DFT results

r2SCAN predicts that CuLaOTe [P4/nmm, #129] has a volume per atom of 20.5 Å^3/atom. r2SCAN predicts that fcc Au (-1.5% isotropic strain within the (111) plane) (remark: doubtful: the k-mesh, or the interpolation on it, may be too coarse) has a volume per atom of 17.4 Å^3/atom. In the lab, unstrained Au (Fm-3m) shows a volume of 16.88 Å³/atom (293 K, diffraction).